IrPd5As (P4/mmm, no. 123) | hybrid DFT (HSE06) | magnetic moment: 0.3 μB/atom
AgGaTe2 (P-4m2, no. 115) | B1WC | computed Eg^dir: 0.526 eV; vs measured: AgGaTe2 (I-42d): band gap 1.32 eV
Li2CdCl2Br2 (Cmmm, no. 65) | PET-MAD-S 1.6 (machine-learned potential) (remark: without LO-TO splitting) | highest phonon wavenumber at q = 0 (without LO–TO splitting): 296 cm^-1
CdSb2 (Pna2_1, no. 33) | DD-r2SCANH+SOC | computed bandgap: 1.2 eV
CsScO2 (P6_3/mmc, no. 194) | hybrid DFT (HSE06) | atomic volume: 16 Å³/atom
CaHgZnS3 (P3m1, no. 156) | GLLB-SC | computed bandgap: 1.8 eV
Ba2GeSe4 (Ama2) | DFT (r2SCAN) (remark: without LO-TO splitting) | highest phonon wavenumber at q = 0 (without LO–TO splitting): 278 cm^-1
galena (PbS) (Fm-3m, no. 225), +1% [110] uniaxial strain | hybrid DFT (HSE06) | computed Eg^dir: 0.869 eV | strain energy: 0.552 meV atom⁻¹ | σ (uniaxial, tension positive): 0.670 GPa; vs measured: unstrained PbS (rocksalt, Fm-3m): smallest direct gap 0.41 eV (300 K, direct)
Ca2Zn3Al (Cm) | DFT (r2SCAN) | atomic volume: 21 Å³/atom
HfTiBS (P-3m1, no. 164) | HISS | computed bandgap: 0.0 eV
CrVCoSi (F-43m, no. 216) | SevenNet-0 (machine-learned potential) | atomic volume: 12 Å³/atom
In3PAs2 (P63mc) | DFT (r2SCAN) | electron band mass: 0.03 m0